GGA-PBEsol predicts that Au₅CoCu₄Bi₂ (Cm) (remark: not the ground state) has a density of 14.07 g/cm³, a mean nearest-neighbor separation of 2.619 Å, a unit-cell parameter a of 15.38 Å, a unit-cell edge length b of 3.436 Å, a length of lattice vector c of 8.261 Å and a lattice parameter β (conventional cell) of 111.9 degrees.
r²SCAN predicts that Al₆N₃As₂Sb (Cm) has a density of 4.019 g/cm³, a mean nearest-neighbor separation of 2.053 Å, a unit-cell parameter a of 11.94 Å, a unit-cell edge length b of 3.527 Å, a length of lattice vector c of 10.24 Å and a lattice parameter β (conventional cell) of 114.3 degrees.
HSE gives InAsS₃Se (P1) a density of 3.636 g/cm³, a mean nearest-neighbor separation of 2.247 Å, a unit-cell parameter a of 5.874 Å, a unit-cell edge length b of 5.992 Å, a length of lattice vector c of 6.284 Å and a mean distance between the arsenic site and the 4 closest atoms of 2.206 Å.
HSE06+D3 gives carbon diselenide (R3̄c) a density of 2.747 g/cm³, a mean nearest-neighbor separation of 1.687 Å, a unit-cell parameter a of 13.07 Å, a length of lattice vector c of 16.67 Å and an average distance from the Se site to the atoms in its nearest-neighbour shell of 1.687 Å.
GGA-PBEsol gives CeCu2BiO2Se2 (P4mm) a density of 8.253 g/cm³, a mean nearest-neighbor separation of 2.397 Å, a unit-cell parameter a of 3.924 Å, a length of lattice vector c of 8.705 Å and a mean distance between the cerium site and the 4 closest atoms of 2.335 Å.
GGA-PBEsol gives Co₂Cu (P3̄m1) a density of 9.379 g/cm³, a mean nearest-neighbor separation of 2.411 Å, a unit-cell parameter a of 2.465 Å, a length of lattice vector c of 6.104 Å and a mean distance between the copper site and the 12 closest atoms of 2.499 Å.
r²SCAN gives CoNi₂Sb₈ (P1̄) a density of 7.778 g/cm³, a mean nearest-neighbor separation of 2.570 Å, a unit-cell parameter a of 5.360 Å, a unit-cell edge length b of 6.435 Å, a length of lattice vector c of 7.627 Å and an average distance from the Sb site to the atoms in its nearest-neighbour shell of 2.644 Å.
GGA-PBEsol gives CoPtNi₂Si₄ (I4mm) a density of 8.427 g/cm³, a mean nearest-neighbor separation of 2.305 Å, a unit-cell parameter a of 3.670 Å, a length of lattice vector c of 14.16 Å and an average distance from the Si site to the atoms in its nearest-neighbour shell of 2.664 Å.
GGA-PBEsol gives Sn₄FeAl₂O (P3̄m1) a density of 6.612 g/cm³, a mean nearest-neighbor separation of 2.683 Å, a unit-cell parameter a of 3.178 Å, a length of lattice vector c of 17.24 Å and a mean distance between the tin site and the 3 closest atoms of 2.560 Å.
GGA-PBEsol gives Hf₂Cr₂AlC₃ (P6₃/mmc) a density of 9.064 g/cm³, a mean nearest-neighbor separation of 2.177 Å, a unit-cell parameter a of 3.112 Å, a length of lattice vector c of 22.90 Å and a mean distance between the hafnium site and the 6 closest atoms of 2.277 Å.
rev-vdW-DF2 gives ZrPtSnSe₆ (P3m1) a density of 6.750 g/cm³, a mean nearest-neighbor separation of 2.657 Å, a unit-cell parameter a of 3.795 Å, a length of lattice vector c of 17.33 Å and a mean distance between the platinum site and the 6 closest atoms of 2.539 Å.
r2SCAN+rVV10 predicts that PPbF₇ (P1̄) has a density of 5.669 g/cm³, a mean nearest-neighbor separation of 1.767 Å, a unit-cell parameter a of 4.550 Å, a unit-cell edge length b of 7.054 Å, a length of lattice vector c of 7.226 Å and a mean distance between the phosphorus site and the 6 closest atoms of 1.616 Å.
r²SCAN predicts that BaCaZnSe₃ (Cm) has a density of 4.633 g/cm³, a mean nearest-neighbor separation of 2.689 Å, a unit-cell parameter a of 8.440 Å, a unit-cell edge length b of 23.83 Å, a length of lattice vector c of 7.158 Å and a lattice parameter β (conventional cell) of 107.2 degrees.
r2SCAN+D3(BJ) gives Bi4Sb2Se9 (Cm) a density of 6.984 g/cm³, a mean nearest-neighbor separation of 2.854 Å, a unit-cell parameter a of 19.60 Å, a unit-cell edge length b of 4.102 Å, a length of lattice vector c of 13.59 Å and a lattice parameter β (conventional cell) of 128.8 degrees.
r²SCAN predicts that MgTaCu₄ (F4̄3m) ((001)-plane biaxial strain: -0.75%) has a density of 9.438 g/cm³, a mean nearest-neighbor separation of 2.554 Å, a shortest bond length from Ta to its first coordination sphere of 2.835 Å, a distance from tantalum to the furthest atom in its first coordination sphere of 2.972 Å and a strain perpendicular to the (001) plane of 0.788 %.
r²SCAN gives Ti₃Si₄Ge₂ (C2) a density of 5.070 g/cm³, a mean nearest-neighbor separation of 2.585 Å, a unit-cell parameter a of 4.780 Å, a unit-cell edge length b of 8.275 Å, a length of lattice vector c of 6.643 Å and a lattice parameter β (conventional cell) of 90.02 degrees.
HSE06+D3 predicts that CClP (I4mm) has a density of 1.232 g/cm³, a mean nearest-neighbor separation of 1.564 Å, a unit-cell parameter a of 5.494 Å, a length of lattice vector c of 7.008 Å and an average distance from the P site to the atoms in its nearest-neighbour shell of 1.537 Å.
r2SCAN+D3(BJ) gives 2H-niobium disulfide a density of 4.436 g/cm³, a mean nearest-neighbor separation of 2.472 Å, a unit-cell parameter a of 3.334 Å, a length of lattice vector c of 12.21 Å and a shortest Nb–X distance (X any atom) of 2.472 Å. Measurements on it find a density of 4.41 g/cm³ (hexagonal) and a = 3.33, c = 11.95 Å (X-ray diffraction).
r²SCAN gives CdHg₇S₆Se₂ (P3m1) a density of 7.192 g/cm³, a mean nearest-neighbor separation of 2.579 Å, a unit-cell parameter a of 4.238 Å, a length of lattice vector c of 27.71 Å and a mean distance between the mercury site and the 4 closest atoms of 2.602 Å.
HSE06+D3 gives mercurous iodide (I4/mmm) a density of 7.306 g/cm³, a mean nearest-neighbor separation of 2.678 Å, a unit-cell parameter a of 5.045 Å, a length of lattice vector c of 11.70 Å and an average distance from the I site to the atoms in its nearest-neighbour shell of 2.733 Å. In the lab, it shows a density of 7.7 g/cm³ (tetragonal, X-ray density) and a = 4.94, c = 11.63 Å.
r²SCAN predicts that CdMg₇S₆Se₂ (P3m1) has a density of 2.759 g/cm³, a mean nearest-neighbor separation of 2.466 Å, a unit-cell parameter a of 4.068 Å, a length of lattice vector c of 26.57 Å and a mean distance between the cadmium site and the 4 closest atoms of 2.533 Å.
r²SCAN predicts that Mg4Rh2IrAu (R-3m) has a density of 9.477 g/cm³, a mean nearest-neighbor separation of 2.660 Å, a unit-cell parameter a of 4.412 Å, a length of lattice vector c of 21.58 Å and a mean distance between the iridium site and the 8 closest atoms of 2.669 Å.
r²SCAN predicts that Zr4ZnSnC2 (P-6m2) has a density of 6.755 g/cm³, a mean nearest-neighbor separation of 2.494 Å, a unit-cell parameter a of 3.350 Å, a length of lattice vector c of 14.49 Å and a mean distance between the zirconium site and the 3 closest atoms of 2.307 Å.
HSE predicts that Sr₄As₂ClBr (Imma) has a density of 4.006 g/cm³, a mean nearest-neighbor separation of 3.090 Å, a unit-cell parameter a of 8.952 Å, a unit-cell edge length b of 12.84 Å and a length of lattice vector c of 8.884 Å.
r²SCAN gives Zn₂Mg₃S₄Se (R3m) a density of 3.106 g/cm³, a mean nearest-neighbor separation of 2.407 Å, a unit-cell parameter a of 3.952 Å, a length of lattice vector c of 48.73 Å and a mean distance between the zinc site and the 4 closest atoms of 2.391 Å.
GGA-PBEsol predicts that YPt₂Ge₂ (I4/mmm) has a density of 11.42 g/cm³, a mean nearest-neighbor separation of 2.612 Å, a unit-cell parameter a of 4.278 Å, a length of lattice vector c of 9.919 Å and a mean distance between the yttrium site and the 16 closest atoms of 3.266 Å.
GGA-PBEsol gives HfAgF₆ (P4/mmm) (P4/mmm-ordered, unlike-pair fraction 67%) a density of 4.525 g/cm³ and a mean nearest-neighbor separation of 1.990 Å.
GGA-PBEsol gives AlGa₂N₃ (Cmc2₁) a density of 5.217 g/cm³, a mean nearest-neighbor separation of 1.908 Å, a unit-cell parameter a of 9.471 Å, a unit-cell edge length b of 5.465 Å, a length of lattice vector c of 5.127 Å and a mean distance between the gallium site and the 4 closest atoms of 1.949 Å.
r²SCAN gives beta-zirconium a density of 6.595 g/cm³, a mean nearest-neighbor separation of 3.102 Å, a unit-cell parameter a of 3.581 Å and a mean distance between the zirconium site and the 8 closest atoms of 3.102 Å. Experimentally, it has a density of 6.44 g/cm³ (β, bcc, high-temperature phase) and a = 3.609 Å (BCC, above 862 C).
r²SCAN gives Cd₂SnS₂Te (P3̄m1) a density of 6.101 g/cm³, a mean nearest-neighbor separation of 2.850 Å, a unit-cell parameter a of 4.117 Å, a length of lattice vector c of 9.923 Å and a mean distance between the cadmium site and the 6 closest atoms of 2.894 Å.
r²SCAN predicts that LuScNb2Si2 (Pmma) has a density of 6.665 g/cm³ and a mean nearest-neighbor separation of 2.775 Å.
GGA-PBEsol predicts that LaPt₄Si (Cmmm) has a density of 14.85 g/cm³, a mean nearest-neighbor separation of 2.640 Å, a unit-cell parameter a of 5.642 Å, a unit-cell edge length b of 8.719 Å, a length of lattice vector c of 4.308 Å and an average distance from the Pt site to the atoms in its nearest-neighbour shell of 2.802 Å.